Y₄PAsSb₂ in P2/m, using the Sc₄PAsSb₂ cell parameters | r²SCAN | DOS near E_F (about ±0.2 eV): 0.136 states/eV per atom
lanthanum scandium indium nitride (La₃Sc₂In₂N₇) in I4/mmm | r²SCAN | atomic volume: 15.2 Å³ per atom
Ge3Si6C in R3m | r²SCAN | atomic volume: 18.9 Å³ per atom
V-Ru-Mn compound VRuMn₂ in P4/mmm | GGA-PBEsol (remark: not the ground state) | DOS near E_F (about ±0.2 eV): 1.339 states/eV per atom | average v_F: 3.002 10⁵ m/s | spin polarization ratio near the Fermi energy: -5.51 % | elastic stiffness constant C11: 218.9 GPa | elastic stiffness constant C12: 295.8 GPa | elastic stiffness constant C13: 191.8 GPa
CaPbTi2O6 in Amm2 | MACE-MPA-0 (machine-learned potential) | atomic volume: 12.5 Å³ per atom
caesium lead chloride (CsPbCl₃) in Pm3̄m, using the CsPbBr₃ cell parameters | r²SCAN | avg. NN distance r_NN: 3.218 Å | average of the 2 shortest interatomic distances from the Cl site: 2.972 Å
Co-Cu-Al compound Co₂Cu₄Al in C2/m, ε_biax = -3% in the (001) plane | r²SCAN | magnetic moment: 0.40 μB per atom
Nb-Mo-Pt-Al compound NbMoPtAl₅ in Pmm2 | GGA-PBEsol | bulk modulus: 157 GPa
palladium gold germanide (Pd₈AuGe₂) in C2/m, ε_biax = +1.5% in the (001) plane | GGA-PBEsol | DOS near E_F (about ±0.4 eV): 0.496 states/eV per atom | elastic strain energy: 4.422 meV per atom | ⟨σ_∥⟩ (tension positive): 3.114 GPa
SbI3 in P-31m | HSE | theoretical band gap E_g: 2.30 eV; vs expt.: SbI3 (R-3): band gap = 2.1 eV (single crystal, 295 K, optical absorption)
Sc2Ge2O5 in P-3m1 | LDA | theoretical smallest direct gap: 0.981 eV
CdHfO3 in R-3, at 6 GPa | r²SCAN | atomic volume: 12.7 Å³ per atom
Y-Tl compound Y₃Tl in Pm3̄m | HISS | DOS near E_F (about ±0.2 eV): 1.487 states/eV per atom | average v_F: 2.519 10⁵ m/s | G_VRH: 18.57 GPa | polycrystalline Young's modulus (Hill): 48.70 GPa | elastic stiffness constant C11: 63.12 GPa | elastic stiffness constant C12: 33.01 GPa
C₁₀H₁₂As₂O₄ in P1̄ | LDA | theoretical smallest direct gap: 3.727 eV
barium vanadium manganese phosphide (BaVMnP₂) in I4̄m2 | rVV10 (remark: doubtful) | magnetic moment: 0.31 μB per atom
Cs2InH5 in P4/mmm, +1% uniaxial strain along [110] | r²SCAN | atomic volume: 22.3 Å³ per atom
W₃TaC₂N₂ in Cm | optB88-vdW | DOS near E_F (about ±0.2 eV): 0.227 states/eV per atom
calcium cobalt aluminum oxide (Ca₂CoAlO₆) in C2/m | r²SCAN | DOS near E_F (about ±0.2 eV): 0.389 states/eV per atom | spin polarization ratio near the Fermi energy: -99.82 % | maximum atom-resolved spin moment: 1.144 Bohr magnetons
IrCuAl2 in Cmme | r²SCAN | DOS near E_F (about ±0.2 eV): 0.075 states/eV per atom
ordered Ba₃Mg₀.₅Hg₀.₅ in I4/mmm | vdW-DF-cx | DOS near E_F (about ±0.2 eV): 1.340 states/eV per atom
Y-Ir-Sn compound Y₃Ir₃Sn in Cmcm, using the Y₃Co₃Sn cell parameters | r²SCAN | DOS near E_F (about ±0.4 eV): 0.605 states/eV per atom
SnZnAg₂STe₃ in Cm | PBE0 | theoretical smallest direct gap: 1.062 eV
hafnium zirconium titanium oxide (Hf₂ZrTiO₈) in P4̄2m | GGA-PBEsol | E_f: -3.50 eV atom⁻¹
manganese copper carbide (Mn₂CuC) in R3̄m | PET-OMat-S (machine-learned potential) | atomic volume: 10.8 Å³ per atom